DFT results

HSE06 run on shandite-type Co3Sn2S2 finished: largest local magnetic moment (spin contribution) = 0.540 Bohr magnetons [expt.: ordered moment 0.3 μB (rhombohedral shandite, for Co, earlier transport measurements as cited)]
PET-OMAD-S (machine-learned potential) run on Ti4PdPt3Sn3Si (space group R3m) finished: mean atomic volume = 18.6 Å³/atom
EAM (force field) run on CoCuAl2(100) (space group Pmn2_1), t_film = 6.2 Å finished: E_surf = 1.31 J m⁻²
r2SCAN run on YAuGe(11-20) (space group P6_3mc), t_film = 6.7 Å finished: N(E) within ~0.2 eV of E_F = 0.508 states/eV per atom